Calculated properties

Ir4P4TeSe3 (R3) by HSE -> calculated smallest valence-to-conduction band gap at the same k-point 2.512 eV
NaLiBe2As2 (P-3m1) by AM05 -> elastic tensor component C33 40.84 GPa, elastic tensor component C44 20.12 GPa, νH 0.192, longitudinal acoustic velocity (polycrystalline average) 5.363 km s⁻¹, polycrystalline shear wave velocity 3.310 km s⁻¹, elastic-constant Debye temperature TD 424.3 K
WMoSiGe3 (Cm) by PBEsol+DMFT -> largest screened d-shell local moment in the paramagnetic phase 0.032 Bohr magnetons, largest instantaneous d-shell magnetic moment 1.697 Bohr magnetons, quasiparticle mass enhancement 1.031
Mo2Cr3Fe (R-3m), +3% uniaxial deformation along [11-20] by HSE -> calculated energy band gap 0.00 eV
KNaCdO2 (C2/m) by MACE-MPA-0 (machine-learned potential) -> incompressibility 36 GPa
Hf2NbS3Te3 (P3m1) by r2SCAN+rVV10 -> elastic tensor component C33 39.85 GPa, elastic tensor component C44 12.08 GPa, νH 0.222
NbCu3 (P4/mmm) by HSE -> density of states within about 0.2 eV of the Fermi energy 0.481 states/eV per atom, Fermi velocity averaged over the Fermi surface 5.518 10⁵ m/s
Ba4Hf3SnO12 (P4/mmm) by r²SCAN (remark: without LO-TO splitting) -> highest optical phonon frequency at Γ 731 cm⁻¹
SrZn2GaSi (I4mm) by LAK -> density of states within about 0.2 eV of the Fermi energy 0.230 states/eV per atom
Ruddlesden-Popper K3Zn2F7, +2.4% (100) biaxial strain by GGA-PBEsol -> static relative permittivity 10.2
Zr2C (P-3m1) by r²SCAN -> enthalpy of formation -0.73 eV per atom
Sn2TiSe4Te2 (C2/m) by vdW-DF3-opt2 (remark: doubtful: this method may have relaxed the cell to another structure than the given one) -> density of states within about 0.2 eV of the Fermi energy 0.387 states/eV per atom
NiPd3Ag (C2/c) by HSE -> enthalpy of formation -0.15 eV per atom
SiN (Pnnm) by r²SCAN -> unit-cell edge length a 4.794 angstrom, b lattice parameter 7.210 angstrom, unit-cell edge length c 2.886 angstrom, density 2.803 g/cm³, average nearest-neighbor distance 1.739 angstrom, mean bond length at the Si site for 3-fold coordination 1.741 angstrom; vs observed: SiN (phase not stated): density = 3.17 g/cm³ (silicocyanogen, (Si2N2)x)
AgCd2InO4 (I-42m) by SevenNet-0+D3(BJ) (machine-learned potential) -> elastic tensor component C44 19.02 GPa, νH 0.440
Ti2Se (P6_3/mmc) by rev-vdW-DF2 -> lowest zone-center optical phonon frequency (negative if imaginary) 97.89 cm⁻¹
Na2ScInI4Br2 (P-1) by GGA-PBEsol (remark: doubtful) -> electron effective mass m* 0.86 m₀
In4TeSeS2 (R3m) by RS-DDH -> calculated smallest valence-to-conduction band gap at the same k-point 0.978 eV
clinopyroxene MgGeO3 by rigid-ion Morse (force field) -> atomic volume 11.6 Å3/atom; vs observed: volume = 10.88 Å³/atom (293 K, diffraction)
LiNa2CuO2 (I4/mmm) by SevenNet-l3i5 (machine-learned potential) -> atomic volume 14.3 Å3/atom
LaFClI (R3m), +1.5% biaxial strain in the (0001) plane, other dimensions held by HSE06+BSE (remark: doubtful) -> Eb (lowest direct exciton) 1.007 eV, EX (lowest bright state) 3.362 eV, refractive index n at 589 nm with electron-hole interaction 2.064
CsRbK4Te2H2 (I4/mmm) by PET-MAD-S 1.6 (machine-learned potential) -> incompressibility 16 GPa
ScCu2GaO4 (P-3m1), at 8 GPa by PET-OMat-S+D3(BJ) (machine-learned potential) -> atomic volume 11.3 Å3/atom
Cs2V2TeSSe4 (P1) by r²SCAN -> enthalpy of formation -0.97 eV per atom
HfAg2Zn (Fm-3m) by r²SCAN -> density 11.04 g/cm³, average nearest-neighbor distance 2.821 angstrom, unit-cell edge length a 6.516 angstrom, average distance from the Ag site to its 8 nearest neighbors 2.821 angstrom
ScIn2N3 (P-3m1), -1.5% (0001) biaxial strain by HSE -> calculated energy band gap 2.29 eV
CsRb2Ir3S6 (Cm), +1% (001) biaxial strain by MS-B86bl -> atomic volume 22.3 Å3/atom
ScAgCd2 (Fm-3m), -0.8% (111) biaxial strain by HSE -> calculated energy band gap 0.00 eV
Ta2NbGe6 (C222) by r²SCAN -> enthalpy of formation -0.24 eV per atom
KB3S5 (P1), -2.4% uniaxial deformation along [010] by GW (G₀W₀@HSE06) -> calculated smallest valence-to-conduction band gap at the same k-point 4.631 eV
Li4AgCl5 (R3m), uniaxial [1-100] strain of +2%, laterally clamped by GGA-PBEsol (remark: without LO-TO splitting) -> highest optical phonon frequency at Γ 408 cm⁻¹
LaSe2 (Immm), +1.5% (010) biaxial strain by r2SCAN0+SOC -> calculated smallest valence-to-conduction band gap at the same k-point 2.951 eV, strain energy 3.585 meV/atom, mean in-plane normal stress in the tension-positive convention 1.262 GPa